DFT results

crystal, symmetry, system, method, remark, result, observed
Fe2TlS2, I4/mmm, -, r2SCAN, -, lattice parameter a 3.656 Å; unit-cell edge length c 13.04 Å; crystallographic density D_x 7.244 g/cc; mean nearest-neighbor separation 2.397 Å, "a = 3.755, c = 13.35 Å (X-ray diffraction)"
orthorhombic Si6VW2, "Immm, orthorhombic", uniaxially strained by +1.6% along [100], r2SCAN, -, lattice parameter a 3.240 Å; b 7.775 Å; unit-cell edge length c 9.469 Å; crystallographic density D_x 8.176 g/cc; mean nearest-neighbor separation 2.563 Å; minimum first-shell coordination distance d_min of V 2.568 Å, -
CsCl-type cobalt monosilicide, "Pm-3m, cubic", uniaxially strained by +0.5% along [111], PBEsol, -, lattice parameter a 2.754 Å; crystallographic density D_x 6.915 g/cc; mean nearest-neighbor separation 2.382 Å; minimum first-shell coordination distance d_min of Co 2.382 Å; distance from Co to its farthest first-shell neighbor 2.396 Å; average Poisson strain -0.171 %, "unstrained CoSi (cubic, P213): density 6.65 g/cm³"
tetragonal B2CNi2U, "I4/mmm, tetragonal", uniaxially strained by +1.5% along [110], PBEsol, -, lattice parameter a 3.470 Å; unit-cell edge length c 10.40 Å; crystallographic density D_x 10.32 g/cc; mean nearest-neighbor separation 1.842 Å; minimum first-shell coordination distance d_min of Ni 2.050 Å; distance from Ni to its farthest first-shell neighbor 2.050 Å, -
orthorhombic FeGaMn, "Pnma, orthorhombic", -, PBEsol, -, lattice parameter a 4.882 Å; b 4.063 Å; unit-cell edge length c 7.497 Å; crystallographic density D_x 8.063 g/cc; mean nearest-neighbor separation 2.468 Å, -
tetragonal Ir3Mg2Ta, "P4/mmm, tetragonal", under 5 GPa, r2SCAN, -, lattice parameter a 3.153 Å; unit-cell edge length c 9.045 Å; crystallographic density D_x 14.89 g/cc; mean nearest-neighbor separation 2.656 Å; average of the 8 shortest interatomic distances from the Mg site 2.701 Å, -
tetragonal BaFPRu, "P4/nmm, tetragonal", -, r2SCAN, -, lattice parameter a 4.082 Å; unit-cell edge length c 9.362 Å; crystallographic density D_x 6.139 g/cc; mean nearest-neighbor separation 2.471 Å; minimum first-shell coordination distance d_min of F 2.608 Å; distance from F to its farthest first-shell neighbor 2.886 Å, -
trigonal CrO8RbS2, "P-3, trigonal", -, r2SCAN, -, lattice parameter a 4.796 Å; unit-cell edge length c 8.327 Å; crystallographic density D_x 3.299 g/cc; mean nearest-neighbor separation 1.635 Å, "a = 4.785, c = 8.368 Å (298 K, neutron powder diffraction)"
rhombohedral Ni3PdPtZr, "R3m, rhombohedral", -, r2SCAN, -, lattice parameter a 4.813 Å; unit-cell edge length c 12.17 Å; crystallographic density D_x 11.60 g/cc; mean nearest-neighbor separation 2.542 Å, -
monoclinic Cr5CsTe8, "C2/m, monoclinic", under 0.5 GPa, r2SCAN, -, lattice parameter a 20.55 Å; b 4.008 Å; unit-cell edge length c 9.767 Å; crystallographic density D_x 6.024 g/cc; mean nearest-neighbor separation 2.802 Å; average distance from the Te site to the atoms in its nearest-neighbour shell 2.763 Å, -
tetragonal AlEu2Zn7, "P-4m2, tetragonal", uniaxially strained by +1% along [110], PBEsol, -, lattice parameter a 4.196 Å; unit-cell edge length c 10.56 Å; crystallographic density D_x 7.040 g/cc; mean nearest-neighbor separation 2.631 Å; minimum first-shell coordination distance d_min of Al 2.549 Å; distance from Al to its farthest first-shell neighbor 2.549 Å, -
Cu2ZnCdGa2S6, P1, -, HSE06, -, lattice parameter a 6.664 Å; b 6.664 Å; unit-cell edge length c 6.686 Å; crystallographic density D_x 4.374 g/cc; mean nearest-neighbor separation 2.304 Å; minimum first-shell coordination distance d_min of Cd 2.478 Å, -
thortveitite-type indium disilicate, -, -, PBEsol, -, lattice parameter a 6.634 Å; b 8.659 Å; unit-cell edge length c 4.731 Å; crystallographic density D_x 4.982 g/cc; mean nearest-neighbor separation 1.724 Å; angle between the a and c axes of the conventional cell 102.6 °, "a = 6.626, b = 8.604, c = 4.707 Å (single crystal, 300 K, single-crystal X-ray diffraction, on the paper's own axes), density 5112 kg/m³"
gamma-tellurium dioxide, -, uniaxially strained by +2% along [001], HSE06, -, lattice parameter a 4.474 Å; b 4.899 Å; unit-cell edge length c 9.047 Å; crystallographic density D_x 5.346 g/cc; mean nearest-neighbor separation 1.862 Å; minimum first-shell coordination distance d_min of O 1.849 Å, "TeO2 (P212121): a = 4.343 Å (single crystal, 296 K, single-crystal X-ray diffraction, on the paper's own axes); unstrained TeO2 (P41212): density 5.9 g/cm³"
Mo4S3SeTe4, P3m1, -, rev-vdW-DF2, -, lattice parameter a 3.359 Å; unit-cell edge length c 26.57 Å; crystallographic density D_x 6.840 g/cc; mean nearest-neighbor separation 2.589 Å; minimum first-shell coordination distance d_min of Mo 2.449 Å; distance from Mo to its farthest first-shell neighbor 2.708 Å, -
cubic Mo15Ta, "Pm-3m, cubic", -, r2SCAN, -, lattice parameter a 6.317 Å; crystallographic density D_x 10.68 g/cc; mean nearest-neighbor separation 2.727 Å; minimum first-shell coordination distance d_min of Ta 2.751 Å; distance from Ta to its farthest first-shell neighbor 2.751 Å, -
orthorhombic carbon disulfide (CS2), "Cmce, orthorhombic", under 4 GPa, r2SCAN+D3(BJ), -, lattice parameter a 5.598 Å; b 5.018 Å; unit-cell edge length c 8.494 Å; crystallographic density D_x 2.119 g/cc; mean nearest-neighbor separation 1.548 Å; average distance from the S site to the atoms in its nearest-neighbour shell 1.548 Å, CS2 (phase not stated) at ambient pressure: density 1.5539 g/cm³ (157.5 K)
cubic Mg6O8Ti, "Fm-3m, cubic", -, HSE06, -, lattice parameter a 8.418 Å; crystallographic density D_x 3.582 g/cc; mean nearest-neighbor separation 2.031 Å, -
trigonal MoS2Se4Sn2, "P3m1, trigonal", under 4.5 GPa, r2SCAN+rVV10, -, lattice parameter a 3.584 Å; unit-cell edge length c 17.12 Å; crystallographic density D_x 6.220 g/cc; mean nearest-neighbor separation 2.574 Å; minimum first-shell coordination distance d_min of Sn 2.546 Å; distance from Sn to its farthest first-shell neighbor 2.637 Å, -
demicheleite-(Br) (BiSBr), Pnma, +3.6% biaxial strain in the (010) plane, r2SCAN+D3(BJ), -, lattice parameter a 8.532 Å; b 4.006 Å; unit-cell edge length c 10.21 Å; crystallographic density D_x 6.108 g/cc; mean nearest-neighbor separation 2.744 Å; minimum first-shell coordination distance d_min of Bi 2.604 Å, "BiSBr (Pnma): a = 8.02, b = 4.01, c = 9.7 Å (diffraction, on the paper's own axes); unstrained BiSBr (Pnma): density 6.83 g/cm³ (298 K, X-ray)"
rhombohedral I3IrTe6, "R-3c, rhombohedral", -, r2SCAN+rVV10, -, lattice parameter a 15.48 Å; unit-cell edge length c 10.01 Å; crystallographic density D_x 6.418 g/cc; mean nearest-neighbor separation 2.808 Å, -
BaCuSO, Pmmm, -0.75% uniaxial strain along [001], r2SCAN, -, lattice parameter a 4.163 Å; b 4.374 Å; unit-cell edge length c 4.418 Å; crystallographic density D_x 5.138 g/cc; mean nearest-neighbor separation 2.401 Å; minimum first-shell coordination distance d_min of S 2.187 Å, -
Zn2In2GaGe, P1, -, r2SCAN, -, lattice parameter a 4.062 Å; b 5.277 Å; unit-cell edge length c 6.296 Å; crystallographic density D_x 6.992 g/cc; mean nearest-neighbor separation 2.679 Å; minimum first-shell coordination distance d_min of Ga 2.662 Å, -
Sr2IrPt3In4, P-4m2, at 6 GPa, r2SCAN, "doubtful: the k-mesh, or the interpolation on it, may be too coarse", lattice parameter a 4.384 Å; unit-cell edge length c 11.25 Å; minimum first-shell coordination distance d_min of Sr 3.343 Å; distance from Sr to its farthest first-shell neighbor 3.650 Å, -
BaSrZr2O6, R3m, at 10 GPa, PBEsol, -, lattice parameter a 5.772 Å; unit-cell edge length c 14.14 Å; crystallographic density D_x 6.146 g/cc; ΔV/V_0 -5.468 %, -
orthorhombic ordered Ge0.4Si0.6, "Imma, orthorhombic", +2% biaxial strain parallel to (010), r2SCAN, -, lattice parameter a 3.987 Å; b 3.880 Å; unit-cell edge length c 28.11 Å; crystallographic density D_x 3.506 g/cc; mean nearest-neighbor separation 2.401 Å; minimum first-shell coordination distance d_min of Si 2.375 Å, -
Ti2VSi3, Amm2, -, r2SCAN, -, lattice parameter a 3.565 Å; b 3.743 Å; unit-cell edge length c 12.49 Å; crystallographic density D_x 4.603 g/cc; mean nearest-neighbor separation 2.590 Å; minimum first-shell coordination distance d_min of V 2.594 Å, -
tetragonal Li2MnSe4Si, "I-42m, tetragonal", +2.25% biaxial strain parallel to (001), HSE06, -, lattice parameter a 5.789 Å; unit-cell edge length c 11.30 Å; crystallographic density D_x 3.619 g/cc; mean nearest-neighbor separation 2.390 Å; minimum first-shell coordination distance d_min of Mn 2.623 Å; distance from Mn to its farthest first-shell neighbor 2.623 Å, -
Fe4Co, C2/m, -, PBEsol, -, lattice parameter a 11.54 Å; b 3.958 Å; unit-cell edge length c 2.427 Å; crystallographic density D_x 8.543 g/cc; mean nearest-neighbor separation 2.418 Å; angle between the a and c axes of the conventional cell 98.03 °, -
NbPt5Cu2, I4/mmm, -, r2SCAN, -, lattice parameter a 3.988 Å; unit-cell edge length c 14.67 Å; crystallographic density D_x 17.02 g/cc; mean nearest-neighbor separation 2.664 Å, -
monoclinic BiNa2Te4Y, "P2/m, monoclinic", -, PBEsol, -, lattice parameter a 7.661 Å; b 4.401 Å; unit-cell edge length c 7.879 Å; crystallographic density D_x 5.640 g/cc; mean nearest-neighbor separation 3.115 Å; angle between the a and c axes of the conventional cell 108.8 °, -
monoclinic Ge3Ni2PdPtSi, "Pm, monoclinic", uniaxially strained by -0.8% along [001], r2SCAN, -, lattice parameter a 5.523 Å; b 3.524 Å; unit-cell edge length c 5.935 Å; crystallographic density D_x 9.559 g/cc; mean nearest-neighbor separation 2.368 Å; minimum first-shell coordination distance d_min of Ge 2.321 Å, -